LDA gives SrSeS (space group Cc) a mean electron effective mass of 0.20 m_e.

SevenNet-0 (machine-learned potential) predicts that Mg4ZnO5 (space group R-3m) has a volume of 10 Å³/atom.

WC gives NiTaSi (space group #216) a formation energy of -0.4 eV/atom.

PBE gives dhcp Al (space group P63/mmc) (+3% biaxial strain in the (0001) plane) a volume of 17 Å³/atom. Measurements on unstrained Al (Fm-3m) find a volume of 16.41 Å³/atom (diffraction).